{"compound": "orthorhombic CoMnB2", "space_group": "Pmn21, orthorhombic", "method": "MACE-MPA-0 (machine-learned potential)", "lowest optical phonon frequency at Γ (imaginary shown as negative) [1/cm]": 172.2}
{"compound": "H2SeO4", "space_group": "P212121", "system": "+0.5% uniaxial strain along [010]", "method": "MACE-MPA-0+D3(BJ) (machine-learned potential)", "cell volume per atom [A^3/atom]": 12.2, "experiment": "unstrained H2SeO4 (P212121): volume 11.54 Å³/atom (diffraction)"}
{"compound": "hexagonal Au5Rb", "space_group": "P6/mmm, hexagonal", "system": "on the lattice of BaAu5", "method": "LDA", "remark": "without LO-TO splitting", "highest-frequency Γ mode without LO–TO splitting [1/cm]": 172}
{"compound": "SnSe", "system": "two-dimensional structure, +1% biaxial strain in its plane", "method": "revPBE", "electron affinity χ [eV]": 3.31}